NaPbI3 (Pm-3m) by DFT (PBE) => calculated smallest direct gap 1.119 eV
Sn3Ge3Si6N16 (P1), (010) plane strained biaxially by -2.25% by r2SCAN meta-GGA => calculated smallest direct gap 3.293 eV
Ge3Si (P-4m2) by DFT-LDA => calculated smallest direct gap 0.548 eV
In4Al2P3As3 (Pmm2), (001) plane strained biaxially by -2% by HSE06@PBE => calculated smallest direct gap 1.407 eV
K2NiAs2 (Cmcm) by DFT-LDA (remark: doubtful: the gap is so narrow that the bands may be crossed or inverted) => calculated smallest direct gap 0.075 eV
Sn2GeSi3N8 (Pm), -2% biaxial strain in the (010) plane by PBE0@PBE => calculated smallest direct gap 4.139 eV
W2SeTe3 (P3m1) by DFT (PBE) => calculated smallest direct gap 0.841 eV
InGaO3 (C2/m), at 16 GPa by HSE06@PBE => calculated smallest direct gap 3.582 eV [experiment: InGaO3 (β-Ga2O3 type, C2/m) at ambient pressure: band gap = 3.3 eV (approximate)]
CdSnO2 (P4mm) by r2SCAN meta-GGA => calculated smallest direct gap 1.226 eV
Sc3Al2InN6 (C2/m), lattice fixed to that of Sc3Al2GaN6 by HSE06 hybrid DFT => calculated smallest direct gap 1.885 eV
AgCuO (Cmcm), (100) plane strained biaxially by -3% by DFT (PBEsol) => calculated smallest direct gap 0.918 eV
Mg3Cd3Zn2S8 (C2/m), under 6 GPa pressure by HSE06@PBE => calculated smallest direct gap 2.031 eV
WMoSeTe3 (P3m1), shear strain of +2.25% between the [11-20] and [1-100] directions by GW (G0W0@PBE) (remark: doubtful) => calculated smallest direct gap 1.349 eV
Hf3SiO8 (C2/m), +2% biaxial strain in the (010) plane by HSE06@PBE => calculated smallest direct gap 4.486 eV
zinc-blende ZnS (F-43m) by GW (G0W0@PBE) => calculated smallest direct gap 3.159 eV [experiment: band gap = 3.6 eV (β, 0 K)]
CdCO3 (R-3c), lattice fixed to that of MgCO3 by r2SCAN+rVV10 => calculated smallest direct gap 4.947 eV
cubic LaAlO3, (001) plane strained biaxially by +2.25% by DFT (PBE) => calculated smallest direct gap 3.328 eV [experiment: unstrained LaAlO3 (R-3c): band gap = 5.6 eV (single crystal, optical measurement)]
Hf2ZrTiO8 (P-42m) by GLLB-SC => calculated smallest direct gap 5.815 eV
B2NAs (Amm2) by HSE06@PBE => calculated smallest direct gap 1.488 eV
orthorhombic SiS2 (Ibam) by GW (G0W0@PBE) => calculated smallest direct gap 4.868 eV
WSi3O8 (C2), +2% uniaxial strain along [001] by GLLB-SC => calculated smallest direct gap 3.272 eV
Al5BN6 (R3) by HSE06@PBE => calculated smallest direct gap 5.873 eV
LuGaO3 (P3m1) by GW (G0W0@PBE) (remark: doubtful) => calculated smallest direct gap 0.250 eV
Ti2SiGeN4O2 (P1) by GW (G0W0@PBE) => calculated smallest direct gap 4.366 eV
LiH (Fm-3m), -3.6% biaxial strain in the (111) plane, other dimensions held by DFT (PBEsol) => calculated smallest direct gap 2.661 eV
WMo3S8 (Pmm2), shear strain of +1.8% between the [100] and [010] directions by HSE06 hybrid DFT => calculated smallest direct gap 2.038 eV
Cs2NaInF6 (Fm-3m) by DFT (PBE) => calculated smallest direct gap 5.547 eV
CdTi2SnO6 (R3) by DFT (PBEsol) => calculated smallest direct gap 1.863 eV
GeSi5N8 (Pm), (001) plane strained biaxially by +1.6% by GFN1-xTB (tight binding) => calculated smallest direct gap 3.944 eV
SiP2O7 (P6_3/m), (0001) plane strained biaxially by +3% by PBE+D3(BJ) => calculated smallest direct gap 5.811 eV
YScInN3 (Imm2) by r2SCAN+rVV10 => calculated smallest direct gap 1.965 eV
orthorhombic perovskite NaSbO3 by GLLB-SC => calculated smallest direct gap 3.260 eV [experiment: NaSbO3 (ilmenite, R-3): band gap = 3.6 eV]